DFT results

- cubic zinc indium sulfide [Fd-3m]: rSCAN (remark: doubtful: it includes the strain energy of another functional's geometry) ΔEf -0.8 eV per atom
- MgCd2O3 [P3m1], (11-20) surface, 5.2 Å film: PBE IP 5.4 eV
- YSc2InN4 [R3m], Sc_Y[0], 32-atom simulation cell, with respect to the elemental phases: LDA (remark: doubtful: it includes the strain energy of another functional's geometry) defect formation enthalpy ΔHf -0.1 eV
- W3MoGeSi7 [Amm2], Ti_W (next to 10 Si), 1 of 6 replaced: PET-OMat-S (machine-learned potential) substitution energy E_sub -0.4 eV
- C38-type manganese aluminum germanide: PBEsol DOS within ~0.2 eV of EF 0.533 states/eV per atom, spin polarization P close to the Fermi level -49.87 %, largest local spin magnetic moment μ_spin 1.734 μB; vs lab value: ordered moment 1.7 μB (Cu2Sb type, for Mn, M(I) site)
- α-tin monoxide [P4/nmm]: vdW-DF (remark: doubtful: it relaxed to a cell whose proportions differ from the given one's by over 8%) mean atomic volume 22 Å³/atom; vs lab value: volume 18.13 Å³/atom (296 K, diffraction)
- NiCuAl(100) surface [I4mm], film 5.8 angstroms in thickness: LDA WF 4.6 eV
- NiZn, (110) film, ~12 Å thick, outermost Zn replaced by Mn: LDA WF 4.5 eV
- titanium orthosilicate (TiSiO4) [Cmmm], Nb_Ti, 1 of 4 replaced: LDA a-axis lattice constant 6.263 angstrom, unit cell dimension b 6.277 angstrom, c 2.771 angstrom, average distance from the impurity site to the 6 nearest atoms 1.965 angstrom, ΔV/V (per-atom volumes) 1.736 %
- TiTaSi2 [R-3m], Zr_Ta, with 25% zirconium: r2SCAN DOS within ~0.4 eV of EF 0.479 states/eV per atom
- Cs4SnPbCl12 [P4/mmm]: PBEsol (remark: doubtful) direction-averaged hole mass mh (harmonic mean) 1.691 m0
- CoNiB2(010) surface [Amm2], film 4.3 angstroms in thickness: PBEsol γ_surf 3.3 J/m^2
- Ag3Al(100) surface [Pmmn], film 9.2 angstroms in thickness: r2SCAN+rVV10 (remark: doubtful: it includes the strain energy of another functional's geometry) γ_surf 1.2 J/m^2
- Sc3CoC4(100) surface [Immm], film 8.5 angstroms in thickness: r2SCAN average nearest-neighbor distance ⟨dNN⟩ 1.837 angstrom, z_max − z_min of the slab's atomic positions 6.814 angstrom, shortest interatomic distance 1.340 angstrom
- ordered W0.5Mo0.5Si2 [Cmmm]: PBE frequency of the lowest Γ-point optical mode (negative values denote imaginary frequencies) 173.2 cm-1
- SnGeSb4Se8 [Cm], sheet, layer number N = 1: PET-OMAD-S+D3(BJ) (machine-learned potential) cleavage energy Ecl 0.7 J/m^2
- pyrochlore lanthanum hafnate [Fd-3m], N_O (next to 4 La), 1 of 28 replaced: PBE a-axis lattice constant 10.84 angstrom, average distance from the impurity site to the 4 nearest atoms 2.357 angstrom, ΔV/V (per-atom volumes) 0.277 %
- indium bismuthide (InBi) [P4/nmm], (100)-oriented surface, film 9.8 angstroms in thickness: PBEsol γ_surf 0.5 J/m^2
- FeCoPt2(110) surface [Pmmm], film 4.4 angstroms in thickness: PBEsol net magnetization 1.5 μB per atom
- magnesium aluminate spinel [Fd-3m]: PBEsol mass per unit volume 3.549 g/cm^3, average nearest-neighbor distance ⟨dNN⟩ 1.926 angstrom, a-axis lattice constant 8.106 angstrom, average bond length from Mg to its 4 closest atoms 1.944 angstrom; vs lab value: density 3.55 g/cm³ (spinel, specific gravity of mineral), a = 8.086 Å (spinel)
- GaAl5N6 [Cm], neutral Al vacancy (site 5 of 5), 36-atom cell: PBE+D3(BJ) total spin moment per cell 3 μB, largest local spin magnetic moment μ_spin 0.442 μB
- germanium diselenide (GeSe2) [Fdd2], (100)-oriented surface, film 9.8 angstroms in thickness: PBE γ_surf 0.3 J/m^2
- Cs2SnI6 [Fm-3m], (111) surface, 20.9 Å film: PBE0@PBE calculated electronic band gap 1.8 eV
- lithium disilicate (Li2Si2O5) [Ccc2], O_i[0], 36-site supercell: PBEsol maximum change in position of a host atom 0.666 angstrom
- Cs2O [R-3m], neutral Cs vacancy, 36-atom cell: PBE total spin moment per cell 1 μB, largest local spin magnetic moment μ_spin 0.150 μB
- B2 nickel monoaluminide(110) surface [Pm-3m], film 8.2 angstroms in thickness: optB86b-vdW DOS within ~0.2 eV of EF 0.506 states/eV per atom
- rock-salt silver chloride(001) surface [Fm-3m], film 16.3 angstroms in thickness: r2SCAN γ_surf 0.2 J/m^2
- B20 ruthenium monosilicide: PBEsol calculated direct band gap 0.318 eV; vs lab value: band gap 0.26 eV (electrical transport)
- ordered Mg0.5Zn0.5Se [P3m1], P_Se (site 2 of 6), 1 of 18 replaced: PBE0 calculated width of the largest electronic gap close to EF 2.462 eV, calculated gap between the highest occupied and lowest unoccupied levels 0.000 eV
- RuAg2(111) surface [Fm-3m], film 14.4 angstroms in thickness: PBE average nearest-neighbor distance ⟨dNN⟩ 2.675 angstrom, z_max − z_min of the slab's atomic positions 12.22 angstrom, shortest interatomic distance 2.636 angstrom
- 4H-silicon carbide(10-10) surface, d_slab = 5.3 Å, hydrogen termination: PBEsol calculated electronic band gap 3.0 eV; vs lab value: bulk SiC (4H, P63mc): band gap 3.3 eV (indirect)
- Ga4LuIn3O12 [R3]: SevenNet-l3i5 (machine-learned potential) (remark: doubtful: the cell and its end members may not have kept one structure) GaLuO3–GaInO3 mixing energy (R3 endmembers as reference) 3.116 meV atom⁻¹